Simulation summary

r²SCAN run on ScO(OH)·H₂O in No. 4 finished: calculated band gap E_g = 5.07 eV
r²SCAN run on PrHg2 in P6/mmm (remark: 4f levels left out) finished: calculated band gap E_g = 0.00 eV
GW (G0W0@r2SCAN) run on spinel MgRh₂O₄ in No. 227 finished: calculated band gap E_g = 2.85 eV
r²SCAN run on Y7Pt3 in P63mc finished: calculated band gap E_g = 0.00 eV [observed: band gap 0 eV (D10_2, a metal, no gap)]
DD-r2SCANH with spin-orbit coupling run on schafarzikite-type MgSb₂O₄ finished: calculated band gap E_g = 4.24 eV
DD-r2SCANH run on Mg2TiO4 in Pnma finished: calculated band gap E_g = 7.70 eV
HSE06 run on Pb₂(BO₃)F in No. 8 finished: calculated band gap E_g = 4.58 eV
HSE06 run on ZnIn₂Se₄ in No. 82 finished: calculated band gap E_g = 1.94 eV [observed: band gap 1.82 eV (defect chalcopyrite, photoelectric)]
HSE06 run on Sb₂Se₃ in No. 164 finished: calculated band gap E_g = 0.75 eV [observed: Sb2Se3 (orthorhombic, Pnma): band gap 1.2 eV]
PBE run on LiLaAu₂ in No. 225 finished: calculated band gap E_g = 0.00 eV
HSE06 run on Rb₂ZrF₆ in No. 164 finished: calculated band gap E_g = 9.12 eV
PBEsol run on TiNb₈C₈ in No. 162 finished: calculated band gap E_g = 0.00 eV
r2SCAN+rVV10 run on Ge₃Se₂Br₂ in No. 15 finished: calculated band gap E_g = 1.15 eV
r²SCAN run on YAl₂Ge₂ in No. 164 finished: calculated band gap E_g = 0.00 eV
HSE06 run on alpha-LiGaO₂ in No. 166 finished: calculated band gap E_g = 5.95 eV [observed: LiGaO2 (Pna21): optical gap 5.6 eV (at an unstated temperature, on a sample made by ion exchange)]
r²SCAN run on BiNi3S3 in C2 finished: calculated band gap E_g = 0.00 eV
r²SCAN run on SrGa₂ in No. 74 finished: calculated band gap E_g = 0.00 eV
r²SCAN run on Tl₃BiSnSe₄ in No. 156 finished: calculated band gap E_g = 0.00 eV
HSE06 run on CaCdO₂ in No. 141 finished: calculated band gap E_g = 2.52 eV [observed: Cd0.5Ca0.5O (alloy, Fm-3m): optical gap 2.83 eV]
rev-vdW-DF2 run on GeTe₃I₂ in No. 164 finished: calculated band gap E_g = 0.73 eV
PBEsol run on hexagonal Ta₂N in No. 162 finished: calculated band gap E_g = 0.00 eV [observed: Ta2N (phase not stated): band gap 0 eV (metallic, no gap)]
PBEsol run on CaTc2Si2 in I4/mmm finished: calculated band gap E_g = 0.00 eV
HSE06 run on ZnP₂ in No. 33 finished: calculated band gap E_g = 2.17 eV [observed: ZnP2 (β): band gap 1.6 eV (single crystal, direct, forbidden transition, E perpendicular to c, optical absorption)]
G0W0 with spin-orbit coupling run on Tl₄SrV₂O₈ in No. 166 finished: calculated band gap E_g = 3.83 eV